crystal & symmetry & system & theory & remark & result & lab value \\
\hline
In3TiAl2Sb6 & Pmm2, no. 25 & - & N12 & - & average volume per atom 31.9 Å³/atom & - \\
YAl2Si2 & C2/m, no. 12 & - & DFT (PBEsol) & - & E_f -0.34 eV atom⁻¹ & - \\
Sc2HfPd & P4/mmm & - & PET-OMat-S (machine-learned potential) & - & bulk elastic modulus 82 GPa & - \\
diindium trioxide & P6_3/mmc, no. 194 & - & SevenNet-l3i5 (machine-learned potential) & - & average volume per atom 14.0 Å³/atom & In2O3 (R-3c): volume 12.61 Å³/atom (diffraction) \\
In2GaAlAs4 & P-4m2, no. 115 & on the lattice of In2GaAlSb4 & SCAN0 & doubtful: the run may have ended in a false, metastable or unconverged electronic or spin state & theoretical smallest valence-to-conduction band gap at the same k-point 0.650 eV & - \\
WGe5C6 & C222, no. 21 & - & r2SCAN meta-GGA & - & average volume per atom 12.4 Å³/atom & - \\
Rb2K2BeAsP & R3m & - & DFT (PBEsol) & - & bulk elastic modulus 17 GPa & - \\
Cs2KAuF6 & Fm-3m, no. 225 & - & r2SCAN meta-GGA & doubtful: a missing or small moment may come from starting with too little spin, or none & theoretical bandgap energy 0.00 eV & - \\
CuAgHgSnS4 & I-4 & - & HSE06 hybrid DFT & - & theoretical smallest valence-to-conduction band gap at the same k-point 0.835 eV & - \\
BeZn2Te3 & P3m1 & at 2 GPa & HSEsol & - & softest optical mode frequency at q = 0 (negative if unstable) 39.66 cm^-1 & - \\
ordered Mg0.8Zn0.2O & I4/m, no. 87 & +1.5% biaxial strain in the (100) plane & r2SCAN meta-GGA & - & strain energy 4.153 meV per atom; mean biaxial stress (tension positive) 4.817 GPa & - \\
InAlP2 & I-42d & -1.5% biaxial strain in the (001) plane & DFT-LDA & - & strain energy 3.633 meV per atom; mean biaxial stress (tension positive) -1.771 GPa & - \\
Al5N3PAs & Imm2, no. 44 & - & PET-OMAD-S (machine-learned potential) & - & bulk elastic modulus 133 GPa & - \\
Nb2Pt & I4/mcm, no. 140 & +1.6% biaxial strain in the (001) plane & MS-PBEl & - & average DOS within approximately ±0.2 eV of the Fermi level 0.843 states/eV per atom; strain energy 11.99 meV per atom; mean biaxial stress (tension positive) 6.990 GPa & - \\
MgV4InN2 & P-6m2, no. 187 & - & PBEsol+DMFT & - & largest long-lived d-shell local moment in the paramagnetic state 0.335 μ_B; maximum short-time (τ = 0) d-shell moment 1.908 μ_B; ratio of the quasiparticle effective mass to the band mass 1.380 & - \\
Ba2Cu3P & Pmm2, no. 25 & - & DFT (PBEsol) & - & average DOS within approximately ±0.2 eV of the Fermi level 0.413 states/eV per atom; Voigt–Reuss–Hill shear modulus 25.37 GPa; modulus of elasticity (Hill average) 65.71 GPa; Drude ħω_p (rms average over x, y and z) 3.351 eV; direction-averaged ρλ 22.18 10⁻¹⁶ Ω m²; Voigt-Reuss-Hill Poisson ratio ν_VRH 0.295 & - \\